Simulation summary

LDA run on gray tin (tin), -2.4% biaxial strain in the (001) plane finished: mean atomic volume = 33 Å3/atom; vs measured: unstrained Sn (Fd-3m): volume 34.19 Å³/atom (diffraction)
LDA run on NaLiTe [#129] (remark: without LO-TO splitting) finished: ω_max(Γ) = 374 1/cm